Computed values

orthorhombic C6H11NO2 [Pna2_1, No. 33] (pressure: 2 GPa) was studied in rVV10, where its V/N equals 7.2 A^3/atom. orthorhombic Cu2HgSiS2Se2 [Fmm2, No. 42] was studied in PBEsol+D3, where its V/N equals 20.3 A^3/atom. Within DFT (PBEsol), gamma-MoNi3 (biaxially strained by -2.4% in the (010) plane) is found to have a V/N of 11.1 A^3/atom. In experiments on unstrained MoNi3 (Pmmn), the volume is 11.90 Å³/atom (diffraction). Zr2PtNiSi2 [R3m] was studied in PET-OMat-S (machine-learned potential), where its V/N equals 17.7 A^3/atom. Within EAM (force field), orthorhombic intermetallic Ti3Pt2Cu2Al [Pmm2, No. 25] is found to have a V/N of 15.4 A^3/atom. triclinic mercury indium bromide HgInBr4 [P-1, No. 2] was studied in rev-vdW-DF2, where its V/N equals 33.1 A^3/atom. In5GaAl2Sb8 [Cm] (+2% biaxial strain in the (001) plane) was studied in DFT (PBEsol), where its V/N equals 25.8 A^3/atom. Within rVV10, monoclinic Ge2H12B2N2 [P2_1/c, No. 14] (pressure: 3 GPa) is found to have a V/N of 8.2 A^3/atom. Within PET-OMat-S (machine-learned potential), IrB2 [Pmmn] (at 20 GPa) (remark: doubtful: it relaxed to a cell whose proportions differ from the given one's by over 8%) is found to have a V/N of 8.9 A^3/atom. tetragonal Nb2TaVPb4Sb4 [I4mm, No. 107] was studied in PET-OMat-S (machine-learned potential), where its V/N equals 23.6 A^3/atom. tetragonal gallium aluminum arsenide Ga4AlAs5 [I-4, No. 82] was studied in GFN1-xTB (tight binding), where its V/N equals 23.5 A^3/atom. Within EAM (force field), tetragonal intermetallic Ti4CoAg [P4/mmm, No. 123] (remark: doubtful: it relaxed to a cell whose proportions differ from the given one's by over 8%) is found to have a V/N of 16.6 A^3/atom. rhombohedral HfSeH2 [R3m, No. 160] was studied in hybrid DFT (HSE06), where its V/N equals 11.9 A^3/atom. Within DFT (PBEsol), monoclinic strontium tungsten oxide Sr2W3O8 [C2/m, No. 12] is found to have a V/N of 13.2 A^3/atom. Within DFT (r2SCAN), CsCl-type IrAl (pressure: 4 GPa) is found to have a V/N of 13.2 A^3/atom. tetragonal Cs2MnF2Br4 [I4/mmm, No. 139] was studied in DFT (PBEsol), where its V/N equals 30.3 A^3/atom. orthorhombic intermetallic RuCoCu2Al2 [Fmm2, No. 42] was studied in DFT (PBEsol), where its V/N equals 12.8 A^3/atom. Within DFT (PBEsol), ThCr2Si2-type BaRh2As2 (-1% axial strain in the [001] direction) is found to have a V/N of 20.6 A^3/atom. Within MS-PBEl, VRu3 [Pm-3m] is found to have a V/N of 13.4 A^3/atom. Within DFT (r2SCAN), hexagonal intermetallic BaRh3Sn2 [P6/mmm, No. 191] is found to have a V/N of 21.1 A^3/atom. monoclinic niobium oxydibromide (NbOBr2) [C2, No. 5] was studied in r2SCAN+D3(BJ), where its V/N equals 22.9 A^3/atom. Within DFT (PBEsol), tetragonal intermetallic CaPt2Au4 [I4/mmm, No. 139] (-1.2% axial strain in the [110] direction) is found to have a V/N of 18.0 A^3/atom. orthorhombic Na4C4P3N [Amm2, No. 38] was studied in DFT (PBEsol), where its V/N equals 20.1 A^3/atom. tetragonal intermetallic Cu12Zn3Sn [P4/mmm, No. 123] (pressure: 8 GPa) was studied in DFT (r2SCAN), where its V/N equals 11.9 A^3/atom.